Calculated properties

Within PBEsol, In2AlP2As [P3m1, #156] is found to have a cell volume per atom of 24.5 Å3/atom.
ordered SnS0.5Se1.5 [P3m1, #156] (+2% biaxial strain parallel to (0001)) was studied in LDA, where its cell volume per atom equals 23.9 Å3/atom.
InGa2NAs2 [P3m1, #156] was studied in PET-OMAD-S (machine-learned potential), where its cell volume per atom equals 20.4 Å3/atom.
Within vdW-DF2, PtCo3SiGe3 [Pm, #6] is found to have a cell volume per atom of 15.5 Å3/atom.
Fe2CoCu [Pmmm, #47] was studied in PET-OMat-S (machine-learned potential), where its cell volume per atom equals 11.4 Å3/atom.
CuIr [P4/mmm, #123] was studied in PBEsol, where its cell volume per atom equals 12.9 Å3/atom.
GeSe2 [P6222] was studied in r2SCAN+rVV10, where its cell volume per atom equals 34.1 Å3/atom.
vanadium [Im-3m, #229] (+1% biaxial strain parallel to (110)) was studied in EAM (force field), where its cell volume per atom equals 14.0 Å3/atom. In the lab, unstrained V (Im-3m) shows a volume of 13.73 Å³/atom (diffraction).